First-principles data

- rhombohedral Fe$_{2}$Ni$_{2}$Tl [R$\bar{3}$m]: HSE12s net magnetic moment 1.64 μB per atom
- SO2 [P212121], +4.5% shear strain between [001] and [010]: r²SCAN+D3(BJ) energy relative to the unstrained cell 0.989 meV/atom, shear stress 0.406 GPa
- TaNb3SbN3 [Cm]: HSE06 formation energy -0.63 eV per atom
- CaWO4 [I41/a]: mBJ calculated smallest direct gap 5.202 eV
- monoclinic ordered AgGaS$_{0.5}$Se$_{1.5}$ [C2]: PET-OMAD-S (machine-learned potential) volume 23.4 Å³ per atom
- LuNbS2O2 [C2, monoclinic]: r2SCAN density 5.976 g/cm³, mean distance to the nearest neighbour 2.163 Å, lattice constant a 7.978 Å, lattice constant b 12.52 Å, lattice constant c 5.401 Å, β of the conventional cell 131.4 °
- rhombohedral Ca$_{2}$BiNbO$_{6}$ [R$\bar{3}$]: LDA calculated band gap 1.94 eV
- trigonal ZrTi$_{2}$Ni$_{3}$Si$_{3}$ [P3m1], +1.5% biaxial strain in the (0001) plane: r2SCAN energy relative to the unstrained cell 6.716 meV/atom, mean in-plane stress, positive in tension 4.726 GPa
- W2CSi [Imm2]: r2SCAN calculated band gap 0.00 eV
- cubic CsVCl$_{6}$ [F$\bar{4}$3m]: PBEsol Poisson's ratio (Hill average) 0.354, longitudinal speed of sound in a polycrystal 1.839 km/s, transverse speed of sound in a polycrystal 0.874 km/s, elastic Debye temperature 92.75 K
- trigonal Pb$_{2}$BO$_{3}$Br [P321]: WC calculated smallest direct gap 3.324 eV [observed: band gap = 3.33 eV (UV absorption edge)]
- monoclinic ordered ZnSe$_{0.2}$S$_{0.6}$Te$_{0.2}$ [Cm]: PBEsol (remark: doubtful) mean electronic relative permittivity 7.048, long-wavelength refractive index (mean over directions) 2.655
- trigonal ordered LiBa$_{0.5}$Ca$_{0.5}$P [P$\bar{3}$m1]: LDA formation energy -1.06 eV per atom
- hexagonal ZrPdGe [P$\bar{6}$2m]: AM05 density of states within about 0.2 eV of the Fermi level 0.423 states/eV per atom
- rhombohedral Pb$_{2}$Cd$_{3}$STe$_{4}$ [R3m]: r2SCAN volume 37.7 Å³ per atom
- antifluorite Na2Se [Fm-3m]: HSE06 calculated band gap 3.04 eV